DFT results

* Ru2PtNiAl4 (P4/mmm), (110) surface, 6.4 Å film: r2SCAN work function Φ 4.85 eV
* D019 Fe3Ge (P63/mmc): HISS DOS within ~0.4 eV of EF 0.301 states/eV per atom, degree of spin polarisation around EF -23.35 %, largest atomic spin magnetic moment 2.934 Bohr magnetons [observed: ordered moment = 2 μB (hexagonal kagome, Mn3Sn type, for Fe)]
* MgLaCu (P-62m): r2SCAN calculated density 5.261 g/cm3, mean nearest-neighbour (NN) spacing 2.925 angstrom, smallest interatomic separation 2.717 angstrom
* CaYRh2 (P4/mmm), (110) surface plane, 7.1 Å thick film: HSE06 work function Φ 3.57 eV
* Sr3As2 (Immm), (100) surface plane, 6.8 Å thick film: HISS theoretical E_gap 0.00 eV
* Sc2Se3 (C2/m): HSE06 theoretical largest energy gap near the Fermi level 1.423 eV, theoretical electronic gap between occupied and empty levels 1.423 eV [observed: Sc2Se3 (Fddd): band gap = 2.13 eV]
* GaAl2P3 (P3m1), neutral Al-on-P antisite (site 2 of 6), 48-atom cell: PBEsol+D3(BJ) (remark: doubtful) net spin magnetization integrated over the cell 0.219 Bohr magnetons, largest atomic spin magnetic moment 0.021 Bohr magnetons
* La2GaAl5 (Amm2), Cd(Ga), substituted fraction x = 1/4: vdW-DF3-opt2 substitution energy 0.69 eV
* MgCu2In (P63/mmc), Mg(In)×, 32-atom supercell, elemental reference states: LDA (remark: doubtful: it includes the strain energy of another functional's geometry) formation energy 0.20 eV
* K2NaCrH6 (Fm-3m), (110) surface, 11.4 Å film: r2SCAN surface energy σ 0.51 J m-2
* Hf2TiGeO8 (P2/m), neutral O vacancy (next to 1 Hf and 2 Ti), 24-atom cell, from the pure elements: WC (remark: doubtful: it includes the strain energy of another functional's geometry) formation energy 6.20 eV
* Rb2Li2Zn2Te3S (C2): rSCAN (remark: doubtful: it includes the strain energy of another functional's geometry) ΔE_mix vs. I-4m2 RbLiZnTe2 and I-4m2 RbLiZnS2 21.14 meV per atom